Computed values

compound  space group  functional  calculated E_g [eV]  lab value
rhombohedral Ba4HfO6  R-3c, No. 167  HSE06  4.51  -
orthorhombic Ba2In2O5  Pbam, No. 55  HSE06  2.34  Ba2In2O5 (Ima2): optical gap = 2.94 eV (at an unstated temperature, by diffuse reflectance spectroscopy, on a polycrystal)
tetragonal BaRh2B2  I4/mmm, No. 139  HSE06  0.00  -
BiTaO4  P-1  G0W0 with spin-orbit coupling  4.16  band gap = 2.77 eV (powder, UV-visible diffuse reflectance)
monoclinic Bi2O2(SO4)  C2/c, No. 15  HSE06  4.12  -
orthorhombic Ga2SiSe  Pna21, No. 33  HSE06  1.49  -
rhombohedral Tl2Hf(BO3)2  R-3m, No. 166  r²SCAN+rVV10  3.96  -
rhombohedral LuGa(BO3)2  R-3, No. 148  DD-r²SCANH with spin-orbit coupling  8.52  -
monoclinic Cu3Ni4MnV16O48  C2, No. 5  HSE06  2.53  -
monoclinic Mn5Ge  P21/m, No. 11  r2SCAN  0.00  -
NASICON-type AgZr2(PO4)3  -  HSE06  5.77  -
tetragonal Ag2ZnGeTe4  I-4, No. 82  HSE06  0.92  -
hexagonal NbS2  P-6m2, No. 187  rev-vdW-DF2  0.00  NbS2 (phase not stated): band gap = 0 eV (a metal, no gap)
Sr2Cu2ZrS5  C2/m  HSE06 with spin-orbit coupling  0.91  -
tetragonal NbBO4  I-4, No. 82  r2SCAN  4.96  -
Cu3AlSe4  I-42m  HSE06  0.00  -